MoReSe$_{3}$S, sheet, +2.4% uniaxial strain along a shortest lattice vector
functional: PBEsol
density of states N(E) averaged over approximately E$_{F}$ ± 0.2 eV: 0.547 states/eV per atom
strain energy E$_{s}$: 4.857 meV per atom
uniaxial stress as force per unit width (positive for tension): 1.900 N/m

AgCu2Sb (F-43m), at 2 GPa
functional: LDA
density of states N(E) averaged over approximately E$_{F}$ ± 0.2 eV: 0.330 states/eV per atom
mean Fermi speed: 6.303 10⁵ m/s

EuTl$_{2}$ (P6$_{3}$/mmc)
functional: PBEsol
remark: doubtful
density of states N(E) averaged over approximately E$_{F}$ ± 0.2 eV: 0.714 states/eV per atom
spin polarization around the Fermi energy: 71.43 %

wüstite (FeO), +4.5% uniaxial strain along [111], other dimensions held
functional: PBEsol
density of states N(E) averaged over approximately E$_{F}$ ± 0.2 eV: 0.687 states/eV per atom
mean Fermi speed: 2.799 10⁵ m/s
spin polarization around the Fermi energy: -98.77 %
maximum spin magnetic moment on a single atom: 3.611 μB
uniaxial stress (tension positive): 10.69 GPa
lab value: FeO (Fm-3m): ordered moment 4.03 μB (for Fe, for the composition Fe₀.₉₉O, at 8 K, by neutron diffraction, on a powder)

TaReS$_{3}$Se (P3m1)
functional: LDA
density of states N(E) averaged over approximately E$_{F}$ ± 0.2 eV: 0.707 states/eV per atom
maximum spin magnetic moment on a single atom: 0.000 μB

TcN (P6$_{3}$/mmc)
functional: TPSS
density of states N(E) averaged over approximately E$_{F}$ ± 0.2 eV: 0.653 states/eV per atom
mean Fermi speed: 5.376 10⁵ m/s

PtCu$_{6}$ (R$\bar{3}$m), -1% biaxial strain in the (0001) plane
functional: r2SCAN
density of states N(E) averaged over approximately E$_{F}$ ± 0.2 eV: 0.311 states/eV per atom
strain energy E$_{s}$: 2.838 meV per atom
mean in-plane normal stress in the tension-positive convention: -3.454 GPa

Mn$_{2}$CoPd (P4/mmm)
functional: revPBE
density of states N(E) averaged over approximately E$_{F}$ ± 0.2 eV: 0.464 states/eV per atom
mean Fermi speed: 3.728 10⁵ m/s
spin polarization around the Fermi energy: 55.17 %
maximum spin magnetic moment on a single atom: 3.515 μB

WNbMo$_{2}$ (P2/m)
functional: WC
density of states N(E) averaged over approximately E$_{F}$ ± 0.2 eV: 0.460 states/eV per atom
mean Fermi speed: 7.542 10⁵ m/s

CsCl-type YRh, -2.25% uniaxial strain along [001], other dimensions held
functional: revPBE
density of states N(E) averaged over approximately E$_{F}$ ± 0.2 eV: 0.526 states/eV per atom
strain energy E$_{s}$: 4.080 meV per atom
uniaxial stress (tension positive): -3.227 GPa

Hf2CuAl3 (Cm), -3% biaxial strain in the (001) plane
functional: LDA
density of states N(E) averaged over approximately E$_{F}$ ± 0.2 eV: 0.405 states/eV per atom

La$_{2}$Al$_{2}$I (P6$_{3}$/mmc)
functional: PBE
density of states N(E) averaged over approximately E$_{F}$ ± 0.2 eV: 0.434 states/eV per atom